DFT results

With HSE06 hybrid DFT, we obtain for the AuGeZr4 (1 0 1) surface (space group No. 124) (4.2 Å thick film) a theoretical energy band gap of 0.00 eV.

With HSE12s, we obtain for VB2F8 (space group C2/m) a theoretical HOMO-LUMO gap of 6.370 eV and a max. atomic spin moment m_s of 2.487 Bohr magnetons.

With TM, we obtain for a substitutional hafnium impurity at the zirconium site (Hf_Zr) in cubic Laves phase Co2Zr (sublattice concentration 1/8) (remark: doubtful: it includes the strain energy of another functional's geometry) a substitution energy of -0.16 eV.

Calculations on Se substituting for Cl in KClF6 (space group R-3) (1 in 4) with GW (G0W0 from r2SCAN) (remark: doubtful) yield a theoretical largest spacing between adjacent energy levels near the Fermi level of 3.940 eV.

With r2SCAN meta-GGA, we obtain for a neutral Mn vacancy in Mn2AlSi (space group P4/mmm) (32-atom cell) (remark: doubtful: the cells may be in different spin or electronic states, so their differences needn't come from the stated change) a net spin magnetisation per cell of 23.51 Bohr magnetons and a max. atomic spin moment m_s of 2.885 Bohr magnetons.

With HSE06 hybrid DFT, we obtain for the SnTe4Zr (1 1 0) surface (space group No. 74) (14.0 Å thick film) (remark: doubtful: this k-mesh is coarse for a metal) a work function of 5.58 eV.

With HSE06 hybrid DFT, we obtain for a substitutional magnesium impurity at the platinum site (Mg_Pt) in PtS (space group No. 131) (6.25% Mg-doped) a theoretical largest spacing between adjacent energy levels near the Fermi level of 1.505 eV and a theoretical HOMO-LUMO gap of 1.505 eV. In experiments on undoped PtS (tetragonal, B17, P42/mmc), the optical gap is 0.8 eV (polycrystal).

With r2SCAN meta-GGA, we obtain for the (010) surface of PbSnS2 (space group Pmmn) (11.7 Å film) an EA of 3.13 eV.

Calculations on Se2Ti (space group No. 227) with GGA-PBEsol yield a mean atomic volume of 21.1 Å3/atom. In experiments on Se2Ti (P-3m1), the volume is 21.60 Å³/atom (diffraction).

With vdW-DF2, we obtain for CuNi6Ru (space group No. 123) a DOS near E_F (about ±0.4 eV) of 1.534 states/eV per atom, a spin polarization P close to the Fermi level of -4.87 % and a max. atomic spin moment m_s of 0.167 Bohr magnetons.

Calculations on Ru2CoAl2 (space group I4/mmm) with DFT-LDA yield an orbital magnetic moment of the most magnetic element of 0.087 Bohr magnetons, a ν_VRH of 0.282, a longitudinal wave velocity of the polycrystalline aggregate of 6.562 km/s, a polycrystalline transverse sound velocity of 3.615 km/s and a Debye temperature derived from elastic moduli of 513.4 K.

Calculations on AuPt5 (space group No. 123) with HSE06 hybrid DFT yield a theoretical energy band gap of 0.00 eV.

Calculations on a substitutional titanium impurity at the manganese site (Ti_Mn) in F6MnNi (space group No. 148) (sublattice concentration 1/4) with optB88-vdW yield a net spin magnetisation per cell of 17 Bohr magnetons and a max. atomic spin moment m_s of 2.718 Bohr magnetons.

Calculations on Ca2Ga2Sr (space group No. 127) with MS1 (remark: doubtful) yield a DOS near E_F (about ±0.4 eV) of 0.725 states/eV per atom.

With HSE06 hybrid DFT, we obtain for the (001) surface of Ba4AgGe (space group C2/c) (12.3 Å film) a theoretical energy band gap of 0.00 eV.

With GGA-PBEsol, we obtain for a substitutional tin impurity at the antimony site (Sn_Sb) in Al3Sb3Ti10 (space group No. 189) (sublattice concentration 1/6) a DOS near E_F (about ±0.4 eV) of 0.873 states/eV per atom.